| formula | space group | system | method | remark | result | observed |
|---|---|---|---|---|---|---|
| CaZnO2 | Pna21 | - | DFT-r2SCAN | - | bulk elastic modulus 87 GPa | - |
| AlW7 | Im-3m | - | DFT-r2SCAN | - | calculated density 17.36 g/cm³; cohesion energy 7.33 eV/atom; DOS at the Fermi level 0.847 per eV per atom | - |
| Sn9Mg2O13 | C2/m | - | DFT-r2SCAN | - | atomic volume 15.1 Å³/atom | - |
| (012)-oriented Al8SiO14 surface | Pmc21 | - | DFT-r2SCAN | may be polar | γ_surf 1.59 J/m^2 | - |
| NiTiY | P4/nmm | - | Meep, on r²SCAN | - | wire-grid PER at 365 nm 30.5 dB; TM transmittance of the wire-grid polarizer at 365 nm 66 % | - |
| chalcopyrite CdGeP2 | I-42d | - | Boltzmann equation in r²SCAN | - | ratio of coherence conductivity κc to total lattice thermal conductivity κL at 300 K (BTE with the r2SCAN functional) 1.00 %; ratio of the largest to the smallest principal lattice thermal conductivity at 300 K calculated with r2SCAN 1; lattice thermal conductivity along the least conductive direction at 300 K (r2SCAN) 13.97 W m⁻¹ K⁻¹; mode-averaged phonon linewidth normalized by frequency at 300 K with the r2SCAN meta-GGA 0.7 %; average κL at 300 K (BTE, r2SCAN) 13.97 W m⁻¹ K⁻¹ | thermal conductivity = 11 W/(m K) (chalcopyrite, 300 K) |
| (110)-oriented GdKS4 surface | P4/nbm | - | DFT-r2SCAN | - | γ_surf 0.42 J/m^2 | - |
| (201)-oriented Zr3Ge2 surface | P4/mbm | - | DFT-r2SCAN | - | γ_surf 1.84 J/m^2 | - |
| sphalerite-type CdSe | - | temperature: 300 | DFT-HSE06 | - | lattice thermal conductivity along the most conductive direction at 300 K from the Boltzmann transport equation with HSE06 10.28 W m⁻¹ K⁻¹; average isotopically pure lattice thermal conductivity at 300 K (BTE, HSE06) 10.58 W m⁻¹ K⁻¹; fraction of the scattering of heat-carrying phonons arising from four-phonon (4ph) processes in an HSE06 Boltzmann transport calculation at 300 K 31.0 %; phonon MFP at 50% of cumulative κL at 300 K from the HSE06 Boltzmann transport equation 253.1 nm; 300 K lattice thermal conductivity (LTC) along a from the Peierls–Boltzmann equation using HSE06 10.28 W m⁻¹ K⁻¹; HSE06 phonon thermal conductivity in the b direction at 300 K from Boltzmann transport theory 10.28 W m⁻¹ K⁻¹ | CdSe (hexagonal, point group 6mm, P63mc): thermal conductivity = 6.2 W/(m K) (single crystal, in the basal plane, 293 K) |
| CuAu-ordered InGaP2 | P-4m2 | - | DFT-r2SCAN | - | electron effective mass 0.12 m₀ | InGaP2 (alloy, F-43m): electron mass = 0.092 m_e (film, optically detected cyclotron resonance) |
| BeZn3S4 | I-42m | - | r²SCAN+rVV10, Reuss's bound at 300 K | - | r2SCAN+rVV10 bulk modulus (Reuss average) at 300 K 82.7 GPa | - |
| Ag2PdO2 | Immm | - | DFT-r2SCAN | - | modulus of rigidity (G) 20 GPa; elastic modulus 57 GPa | - |
| ZrHo2CaN4 | I-4m2 | - | DFT-r2SCAN | - | calculated density 7.83 g/cm³; energy relative to the most stable decomposition products 87 meV atom⁻¹; DOS at the Fermi level 0.02 per eV per atom | - |
| HfZr2 | P6/mmm | (21-30) surface | DFT-r2SCAN | - | γ_surf 2.06 J/m^2 | - |
| IrCsP | P4/nmm | - | the bands' velocities (r²SCAN, with PBEsol's spin-orbit correction) | - | Drude plasma frequency calculated with r2SCAN 2.94 eV | - |
| InBiTe | Pnma | - | DFT-HSE06 | - | calculated smallest valence-to-conduction band separation at the same k-point 1.07 eV; calculated fundamental gap including spin–orbit effects 0.52 eV; calculated density 6.94 g/cm³; energy relative to the most stable decomposition products -3 meV atom⁻¹ | - |